First-principles data

Compound; Space group; System; Method; Remark; ω_max(Γ) [cm^-1]; experiment
CsCl-type cobalt monosilicide; Pm3̄m, #221; +6.75% shear strain between [001] and [110]; PET-OMat-S (machine-learned potential); without LO-TO splitting; 339; unstrained CoSi (B20 cubic, P213): highest zone-centre phonon = 423.4 cm⁻¹ (single crystal, 40 K, inelastic neutron scattering)
zinc-blende cadmium telluride; F4̄3m, #216; +1% biaxial strain in the (110) plane; r2SCAN meta-GGA; without LO-TO splitting; 134; unstrained CdTe (F-43m): highest zone-centre phonon = 141 cm⁻¹ (Raman scattering)
Y₂Fe₂Ga; Immm, #71; on the lattice of Y2Ru2Ga; HSE06 hybrid DFT; without LO-TO splitting; 238; -
CaSWO₆; P3, #143; -; DFT (PBEsol); without LO-TO splitting; 978; -
6H-zinc sulfide; -; -; r2SCAN meta-GGA; without LO-TO splitting; 341; ZnS (F-43m): highest zone-centre phonon = 277 cm⁻¹ (Raman scattering at room temperature)
vanadium monosulfide; Pnma, #62; +1% biaxial strain in the (001) plane; r2SCAN meta-GGA; without LO-TO splitting; 397; -
Ga3BNSb3; Amm2; on the lattice of Ga3BNAs3; PET-OMAD-S (machine-learned potential); without LO-TO splitting; 738; -
Lu₂Pt₂Al; Immm, #71; -; DFT (PBEsol); without LO-TO splitting; 351; -